Computed values

## Cd5ZnSSe5 in R3, -0.5% biaxial strain in the (0001) plane
HSE results
calculated smallest direct gap: 1.755 eV
energy relative to the unstrained cell: 0.400 meV/atom
mean in-plane stress, positive in tension: -0.473 GPa

## ordered SrPb2Te2.5S0.5 in C2/m
optB88-vdW results
calculated smallest direct gap: 1.371 eV

## Pb2GeSSe2 in I4mm
r²SCAN results
calculated smallest direct gap: 1.169 eV

## α-Zr2N2S, -2.4% strain along [0001], no Poisson relaxation
LDA results
calculated smallest direct gap: 1.505 eV

## ordered In0.5Al0.5P0.5As0.5 in P3m1, under an applied pressure of 1 GPa
DD-r2SCANH results
calculated smallest direct gap: 2.268 eV

## ScPdP in F-43m
r2SCANh results
calculated smallest direct gap: 1.567 eV

## Ba4SbTe2I in I4/mmm
LDA results
calculated smallest direct gap: 0.384 eV

## ordered AgHgScTe0.5S2.5 in P1
BEEF-vdW results
calculated smallest direct gap: 0.876 eV

## Sr2AsCl in R-3m, (0001)-plane biaxial strain: +3%
HSE results
calculated smallest direct gap: 2.078 eV

## zircon-type ZrSiO4, (110)-plane biaxial strain: +1%
TPSSh results
calculated smallest direct gap: 6.063 eV

## MgCd5S2Te4 in P3m1, under an applied pressure of 3 GPa
LDA results
remark: doubtful: the gap is so narrow that the bands may be crossed or inverted
calculated smallest direct gap: 0.123 eV

## Sb2Se2Te in R3m, -3% uniaxial strain along [0001], other dimensions held
rSCAN results
calculated smallest direct gap: 0.390 eV

## MoSnPtS6 in Cm
HSE results
remark: doubtful
calculated smallest direct gap: 0.411 eV

## rocksalt BaO in Fm-3m, (001)-plane biaxial strain: +1%
HSE results
calculated smallest direct gap: 3.208 eV
measured: unstrained BaO (NaCl type, Fm-3m): smallest direct gap 3.98 eV (single crystal, 2 K, direct gap at X point)

## Be3ZnS3Se in P3m1
HSE results
calculated smallest direct gap: 4.506 eV

## CuScSi2O6 in R32
GGA-PBEsol results
calculated smallest direct gap: 1.271 eV

## PbO2 in C2/m, uniaxial strain ε = +3% along [010]
HSE results
remark: doubtful
calculated smallest direct gap: 0.907 eV

## Na2CaHfTe4 in P2/m, under an applied pressure of 6 GPa
HSE results
calculated smallest direct gap: 0.549 eV

## NaBaHgSb in F-43m
WC results
calculated smallest direct gap: 0.944 eV

## ordered Sn0.25Ge0.25Si0.5O2 in P2/m
RS-DDH results
calculated smallest direct gap: 5.281 eV

## AlB3N4 in P-4m2, +3% strain along [110], no Poisson relaxation
DD-RSH-CAM results
calculated smallest direct gap: 5.489 eV

## Ba2AlTaO6 in Fm-3m
DD-RSH-CAM results
calculated smallest direct gap: 6.478 eV

## 1T-HfSe2 in P-3m1, +3% shear strain between [1-100] and [0001]
PBE0 results
calculated smallest direct gap: 2.889 eV
measured: unstrained HfSe2 (1T, P-3m1): smallest direct gap 2.02 eV (reflectivity)

## MgIn2S4 in P-42m
RS-DDH+SOC results
calculated smallest direct gap: 3.194 eV

## Ga2S2Se in Cc, (001) plane strained biaxially by -3%, remaining dimensions unchanged
GGA-PBEsol results
calculated smallest direct gap: 1.657 eV

## LiCo2GaSe4 in I-42m
HSE results
calculated smallest direct gap: 3.237 eV
largest spin moment on one atom: 2.579 μB

## BSe in R-3m, on the lattice of BS
DD-r2SCANH results
calculated smallest direct gap: 4.581 eV

## SiCl3 in R-3
SCAN+rVV10 results
calculated smallest direct gap: 5.669 eV

## FrAgS in Cmcm
HSE results
calculated smallest direct gap: 2.662 eV

## CdZn3S2Se2 in Pm
r²SCAN results
calculated smallest direct gap: 1.892 eV

## SnGe5S2Te4 in Cm, +1% uniaxial strain along [100]
rev-vdW-DF2 results
calculated smallest direct gap: 0.439 eV

## KSnSb in P3m1, cell parameters taken from RbSnSb
GGA-PBEsol results
calculated smallest direct gap: 0.375 eV